trigonal GeSiCSn (P3m1), at 5 GPa by MS-B86bl -> D(E) averaged from about 0.2 eV below to about 0.2 eV above E<sub>F</sub> 0.038 states/eV per atom
tetragonal LaIr<sub>5</sub>Al<sub>2</sub> (I4/mmm), on the lattice of LaPt5Al2 by DFT-HSE06 -> D(E) averaged from about 0.2 eV below to about 0.2 eV above E<sub>F</sub> 0.436 states/eV per atom
tetragonal SrGa<sub>4</sub> (I4/mmm) by DFT-HSE06 -> D(E) averaged from about 0.2 eV below to about 0.2 eV above E<sub>F</sub> 0.182 states/eV per atom
Mn3Cu (Pm-3m), on the lattice of Mn3Pt by DFT-PBEsol -> D(E) averaged from about 0.2 eV below to about 0.2 eV above E<sub>F</sub> 1.749 states/eV per atom, Fermi velocity averaged over the Fermi surface 1.982 10⁵ m/s, spin polarisation near the Fermi level 54.34 %, largest local spin magnetic moment μ<sub>spin</sub> 0.683 Bohr magnetons
orthorhombic TiAg<sub>2</sub> (Cmcm) by AM05 (remark: not the ground state) -> D(E) averaged from about 0.2 eV below to about 0.2 eV above E<sub>F</sub> 0.613 states/eV per atom, spin polarisation near the Fermi level 8.31 %, largest local spin magnetic moment μ<sub>spin</sub> 0.453 Bohr magnetons
LaZn2GaGe (Imm2) by rSCAN -> D(E) averaged from about 0.2 eV below to about 0.2 eV above E<sub>F</sub> 0.262 states/eV per atom
Ga2TeSe (R-3m), +4.5% shear strain between [11-20] and [1-100] by DFT (LDA) -> D(E) averaged from about 0.2 eV below to about 0.2 eV above E<sub>F</sub> 0.400 states/eV per atom, Fermi velocity averaged over the Fermi surface 9.392 10⁵ m/s
MoRh (Cmmm) by DFT-HSE06 -> D(E) averaged from about 0.2 eV below to about 0.2 eV above E<sub>F</sub> 0.634 states/eV per atom, Fermi velocity averaged over the Fermi surface 4.807 10⁵ m/s
Co2PtNi (I4/mmm), -3% biaxial strain in the (100) plane, other dimensions held by AM05 -> D(E) averaged from about 0.2 eV below to about 0.2 eV above E<sub>F</sub> 1.101 states/eV per atom, Fermi velocity averaged over the Fermi surface 3.037 10⁵ m/s, spin polarisation near the Fermi level -66.24 %, largest local spin magnetic moment μ<sub>spin</sub> 1.689 Bohr magnetons
NiAs-type TiSe (P63/mmc), -1% biaxial strain in the (11-20) plane by r2SCAN+rVV10 -> D(E) averaged from about 0.2 eV below to about 0.2 eV above E<sub>F</sub> 0.602 states/eV per atom, Fermi velocity averaged over the Fermi surface 2.428 10⁵ m/s, strain energy 2.360 meV/atom, mean in-plane stress σ<sub>∥</sub> (positive = tensile) -2.158 GPa
monoclinic SiSe<sub>2</sub>F<sub>5</sub> (C2/m), +1.5% shear strain between [100] and [010] by HSE06+D3(BJ) -> D(E) averaged from about 0.2 eV below to about 0.2 eV above E<sub>F</sub> 0.083 states/eV per atom, strain energy 0.324 meV/atom, σ<sub>shear</sub> 0.457 GPa
tetragonal HfTaMg<sub>2</sub> (P4/mmm) by DFT (LDA) -> D(E) averaged from about 0.2 eV below to about 0.2 eV above E<sub>F</sub> 1.013 states/eV per atom, Fermi velocity averaged over the Fermi surface 3.331 10⁵ m/s
rhombohedral LaPtNiSn (R3m) by DFT (LDA) -> D(E) averaged from about 0.2 eV below to about 0.2 eV above E<sub>F</sub> 0.605 states/eV per atom, Fermi velocity averaged over the Fermi surface 4.527 10⁵ m/s
rhombohedral InAu<sub>2</sub>Sb (R-3m) by DFT-HSE06 -> D(E) averaged from about 0.2 eV below to about 0.2 eV above E<sub>F</sub> 0.387 states/eV per atom, Fermi velocity averaged over the Fermi surface 12.26 10⁵ m/s
YLa (P-3m1) by r2SCAN+SOC (remark: doubtful) -> D(E) averaged from about 0.2 eV below to about 0.2 eV above E<sub>F</sub> 1.808 states/eV per atom, Fermi velocity averaged over the Fermi surface 2.015 10⁵ m/s
rock-salt ZrN (Fm-3m), +3% uniaxial strain along [111] by AM05 -> D(E) averaged from about 0.2 eV below to about 0.2 eV above E<sub>F</sub> 0.326 states/eV per atom, Fermi velocity averaged over the Fermi surface 9.945 10⁵ m/s, unscreened plasma energy averaged over polarisation directions 8.629 eV, Drude plasma frequency for light polarized in the basal plane 8.672 eV, c-axis Drude plasma frequency 8.544 eV, direction-averaged ρλ 6.929 10⁻¹⁶ Ω m²; vs lab value: ZrN (Fm-3m): plasma energy = 8.08 eV (film, Drude-Lorentz fit to a published dielectric function), plasma energy = 7.35 eV (film, 295 K, Drude-Lorentz fit to published optical spectra)
NiGaAl (F-43m) by r2SCAN+rVV10 -> D(E) averaged from about 0.2 eV below to about 0.2 eV above E<sub>F</sub> 0.399 states/eV per atom, Fermi velocity averaged over the Fermi surface 9.721 10⁵ m/s
trigonal Mo<sub>3</sub>S<sub>2</sub>Se<sub>4</sub> (P-3m1) by LAK -> D(E) averaged from about 0.2 eV below to about 0.2 eV above E<sub>F</sub> 0.370 states/eV per atom
tetragonal Au<sub>5</sub>Al (P4/mmm) by DFT-r2SCAN -> D(E) averaged from about 0.2 eV below to about 0.2 eV above E<sub>F</sub> 0.262 states/eV per atom, unscreened plasma energy averaged over polarisation directions 7.151 eV, Drude plasma frequency for light polarized in the basal plane 7.516 eV, direction-averaged ρλ 11.19 10⁻¹⁶ Ω m², in-plane ρ<sub>0</sub> × λ (⊥ c) 10.29 10⁻¹⁶ Ω m², ρ<sub>0λ</sub> along c 13.54 10⁻¹⁶ Ω m²
tetragonal MnGaSi (I4/mmm), -2% biaxial strain in the (001) plane by DFT-r2SCAN -> D(E) averaged from about 0.2 eV below to about 0.2 eV above E<sub>F</sub> 0.545 states/eV per atom, strain energy 11.09 meV/atom, mean in-plane stress σ<sub>∥</sub> (positive = tensile) -6.688 GPa
monoclinic AgAu<sub>2</sub>Al (Cm) by DFT (LDA) -> D(E) averaged from about 0.2 eV below to about 0.2 eV above E<sub>F</sub> 0.233 states/eV per atom, Fermi velocity averaged over the Fermi surface 9.411 10⁵ m/s
monoclinic ZnSn<sub>2</sub> (C2/m) by r2SCAN+D3(BJ)-ATM -> D(E) averaged from about 0.2 eV below to about 0.2 eV above E<sub>F</sub> 0.450 states/eV per atom, Fermi velocity averaged over the Fermi surface 12.10 10⁵ m/s
trigonal BaLaAu<sub>2</sub>Sn<sub>2</sub> (P-3m1) by v2-sregTM -> D(E) averaged from about 0.2 eV below to about 0.2 eV above E<sub>F</sub> 0.423 states/eV per atom
tetragonal NbSiC (P4/nmm) by DFT-r2SCAN -> D(E) averaged from about 0.2 eV below to about 0.2 eV above E<sub>F</sub> 0.444 states/eV per atom, unscreened plasma energy averaged over polarisation directions 8.346 eV, Drude plasma frequency for light polarized in the basal plane 6.980 eV, c-axis Drude plasma frequency 10.56 eV, direction-averaged ρλ 6.153 10⁻¹⁶ Ω m², in-plane ρ<sub>0</sub> × λ (⊥ c) 8.548 10⁻¹⁶ Ω m²
trigonal Hf<sub>2</sub>VS<sub>3</sub>Te<sub>3</sub> (P3m1) by rVV10+SOC -> D(E) averaged from about 0.2 eV below to about 0.2 eV above E<sub>F</sub> 0.479 states/eV per atom, largest local spin magnetic moment μ<sub>spin</sub> 1.440 Bohr magnetons, largest orbital moment magnitude on any atom 0.028 Bohr magnetons
TiMoCu (P4/nmm), +1.5% biaxial strain in the (100) plane by DFT (LDA) -> D(E) averaged from about 0.2 eV below to about 0.2 eV above E<sub>F</sub> 0.551 states/eV per atom
orthorhombic TiIrCu (Cmcm), at 7.5 GPa by DFT-PBEsol -> D(E) averaged from about 0.2 eV below to about 0.2 eV above E<sub>F</sub> 0.502 states/eV per atom
In3SbS2 (Immm), at 0.5 GPa by DFT-PBEsol -> D(E) averaged from about 0.2 eV below to about 0.2 eV above E<sub>F</sub> 0.303 states/eV per atom
hexagonal BaCu<sub>2</sub> (P6/mmm), on the lattice of BaAu2 by DFT (LDA) -> D(E) averaged from about 0.2 eV below to about 0.2 eV above E<sub>F</sub> 0.373 states/eV per atom, Fermi velocity averaged over the Fermi surface 5.554 10⁵ m/s
cubic CuNiSb (F-43m) by DFT-PBEsol -> D(E) averaged from about 0.2 eV below to about 0.2 eV above E<sub>F</sub> 0.484 states/eV per atom, Fermi velocity averaged over the Fermi surface 8.224 10⁵ m/s, unscreened plasma energy averaged over polarisation directions 7.358 eV, direction-averaged ρλ 7.459 10⁻¹⁶ Ω m²
tetragonal InSn<sub>3</sub> (I4/mmm) by MS1 (remark: doubtful) -> D(E) averaged from about 0.2 eV below to about 0.2 eV above E<sub>F</sub> 0.419 states/eV per atom
orthorhombic La<sub>2</sub>CuAu (Amm2) by vdW-DF-C09 -> D(E) averaged from about 0.2 eV below to about 0.2 eV above E<sub>F</sub> 0.846 states/eV per atom, Fermi velocity averaged over the Fermi surface 3.197 10⁵ m/s